Calculated properties

Zn$_{4}$LaCa in Imm2, #44 by r2SCAN+rVV10 -> formation enthalpy -0.35 eV per atom
AlGaTi$_{4}$N$_{2}$ in P$\bar{6}$m2, #187 by HSE -> computed VBM–CBM gap 0.00 eV
double perovskite TiZnLa$_{2}$O$_{6}$ by HSE -> computed VBM–CBM gap 4.69 eV [measured: band gap = 3.9 eV (powder, diffuse reflectance)]
MgY$_{3}$O(110) slab in Pm$\bar{3}$m, #221 by r2SCAN+rVV10 -> WF 3.26 eV